Simulation summary

PBEsol run on hexagonal MgTiAu2 in P6_3/mmc finished: lowest zone-center optical phonon frequency (negative if imaginary) = 34.77 1/cm
r2SCAN run on tetragonal CaZnAgSi2 in I-4m2 finished: intrinsic resistivity at 300 K = 9.9 uOhm cm
r2SCAN run on orthorhombic perovskite lanthanum indium oxide finished: a-axis lattice constant = 5.950 Å, length of lattice vector b = 8.250 Å, c = 5.735 Å, calculated density = 7.119 g cm⁻³, mean distance to the closest neighbouring atom = 2.209 Å, smallest first-neighbour distance of oxygen = 2.162 Å [lab value: a = 5.941, b = 8.219, c = 5.725 Å (orthorhombic perovskite, single crystal, Pnma setting, on the paper's own axes)]
rVV10 run on monoclinic Al2S2Te in C2/m finished: volume = 24.6 Å^3/atom
PET-OMAD-S (machine-learned potential) run on TaNb3PN3 in Cm finished: compression modulus = 266 GPa
WC run on orthorhombic Pb3CdSn2Te6 in Amm2 finished: density of states within about 0.4 eV of the Fermi energy = 0.141 states/eV per atom
MS0 run on TiVCo2Sb2 in P-4m2 finished: density of states within about 0.2 eV of the Fermi energy = 0.203 states/eV per atom, spin polarization P close to the Fermi level = 95.89 %, largest on-site spin moment = 1.407 μ_B
rSCAN run on Sc2SbTe in P4/mmm finished: volume = 25.3 Å^3/atom
HSE06 run on MnGa12 in Im-3 (remark: doubtful) finished: volume = 17.8 Å^3/atom
r2SCAN run on ferruccite (NaBF4) in Cmcm, at 1.5 GPa (remark: without LO-TO splitting) finished: maximum zone-center phonon frequency (no LO-TO splitting) = 1115 1/cm
OFR2 run on tetragonal Ba2CuO2Se in P4/mmm (remark: doubtful) finished: density of states within about 0.4 eV of the Fermi energy = 0.371 states/eV per atom
HSEsol+SOC run on hexagonal ScIrGa in P-6m2 finished: computed energy gap = 0.00 eV